crystal & symmetry & system & expt. & functional & remark & result \\
\hline
lanthanum manganese silicide LaMn$_{9}$Si$_{4}$ & No. 140 & - & - & DFT (PBE) & - & net magnetic moment 0.47 μB/atom \\
magnesium cadmium zinc oxide MgCd$_{2}$Zn$_{3}$O$_{6}$ & No. 8 & - & - & DFT (r2SCAN) & - & lattice constant a 12.36 Å; lattice constant b 3.342 Å; lattice constant c 7.932 Å; density 5.655 g/cm³; mean distance to the nearest neighbour 2.009 Å; β of the conventional cell 104.1 ° \\
NbW2Mo3S6Se6 & P-62m & +1.5% uniaxial strain along [0001] & - & rev-vdW-DF2 & - & energy relative to the unstrained cell 0.462 meV/atom; uniaxial stress, positive in tension 0.702 GPa \\
intermetallic Ni$_{2}$CuAg & No. 38 & - & - & DFT (PBEsol) & - & formation energy 0.18 eV/atom \\
CsCeO2 & P4/mmm & - & - & MACE-MPA-0 (machine-learned potential) & doubtful: it relaxed to a cell whose proportions differ from the given one's by over 8% & formation energy -2.47 eV/atom \\
ordered InSe$_{0.875}$S$_{0.125}$ & No. 156 & - & - & PBE+D3(BJ) & - & formation energy -0.49 eV/atom \\
zirconium niobium oxide ZrNbO$_{4}$ & No. 123 & - & - & DFT (r2SCAN) & - & formation energy -3.10 eV/atom \\
Sr2HfGeO6 & Fm-3m & - & - & DFT (r2SCAN) & - & shear modulus (Hill average) 113.6 GPa; Young's modulus (Hill average) 283.6 GPa; elastic constant C11 341.3 GPa; elastic constant C12 111.4 GPa; elastic constant C44 112.7 GPa \\
rocksalt BrRb & - & - & - & RPBE & - & mean electron effective mass 0.42 m_e \\
ScYLu2O6 & R32 & at 6 GPa & - & DFT (PBEsol) & - & volume 12.7 Å³/atom \\
intermetallic Fe$_{3}$Co$_{2}$Ni$_{7}$ & No. 115 & +2.4% isotropic strain within the (001) plane & - & DFT (PBEsol) & - & net magnetic moment 1.33 μB/atom \\
intermetallic PtAu & No. 187 & - & - & RPBE & - & density of states within about 0.2 eV of the Fermi level 0.540 states/eV per atom; mean Fermi velocity 6.850 10⁵ m/s; shear modulus (Hill average) 50.68 GPa; Young's modulus (Hill average) 138.9 GPa; energy relative to the CuPt type structure 14.14 meV/atom; Poisson's ratio (Hill average) 0.370 \\
intermetallic Fe$_{5}$Ni$_{3}$ & No. 65 & - & Fe0.625Ni0.375 (alloy): saturation moment per atom 1.914 μB (2 K, mean moment, mainly fcc) & DFT (LDA) & doubtful & net magnetic moment 1.04 μB/atom \\
Be$_{3}$HgS$_{2}$Se$_{2}$ & No. 25 & +2% isotropic strain within the (010) plane & - & DFT (r2SCAN) & - & mean electron effective mass 0.28 m_e \\
LaSiGeTaO$_{8}$ & #119 & +1.5% biaxial strain in the (100) plane, other dimensions held & - & DFT (PBEsol) & doubtful & mean electron effective mass 2.07 m_e \\
intermetallic LaPb$_{3}$ & No. 221 & - & a = 4.89 Å (L1_2) & DFT (PBEsol) & - & density 10.88 g/cm³; mean distance to the nearest neighbour 3.450 Å; lattice constant a 4.878 Å; mean distance from the La site to its 12 nearest neighbours 3.450 Å \\
ClMn$_{2}$P & No. 8 & +2.4% isotropic strain within the (001) plane & - & DFT (r2SCAN) & - & calculated band gap 0.00 eV \\
HgZnSeTe & R3m & -3% uniaxial strain along [0001] & - & DFT (PBE) & - & lattice constant a 4.441 Å; lattice constant c 20.82 Å; density 6.621 g/cm³; mean distance to the nearest neighbour 2.574 Å; shortest distance from Hg to its first shell of neighbours 2.711 Å; longest distance from Hg to its first shell of neighbours 2.818 Å \\
ordered TiSi$_{0.5}$Ge$_{0.5}$ & No. 47 & uniaxial strain ∥ [100]: +0.8% & - & DFT (PBEsol) & - & density of states within about 0.2 eV of the Fermi level 0.583 states/eV per atom; energy relative to the unstrained cell 0.309 meV/atom; uniaxial stress, positive in tension 0.855 GPa \\
alpha-quartz GeO2 & P3121 & +1.2% biaxial strain in the (0001) plane & - & PET-MAD-S 1.6+D3(BJ) (machine-learned potential) & - & energy relative to the unstrained cell 0.853 meV/atom; mean in-plane stress, positive in tension 0.832 GPa \\
zirconium niobium oxide ZrNb$_{3}$O$_{8}$ & No. 25 & - & - & DFT (PBE) & - & density of states within about 0.4 eV of the Fermi level 0.265 states/eV per atom \\
GeLa$_{2}$MgO$_{6}$ & No. 123 & - & - & AM05 & - & volume 11.6 Å³/atom \\
BaCoOS & No. 63 & under uniaxial strain of +2.25% in the [010] direction, other dimensions fixed & unstrained BaCoOS (Cmcm): band gap 1.3 eV (single crystal, 295 K, optical conductivity from reflectance) & DFT (PBEsol) & - & calculated band gap 0.00 eV \\
In4NP2Sb & P-4m2 & +6.75% shear strain between [001] and [100] & - & DFT (r2SCAN) & - & mean distance to the nearest neighbour 2.468 Å; shortest distance from In to its first shell of neighbours 2.291 Å; longest distance from In to its first shell of neighbours 2.801 Å \\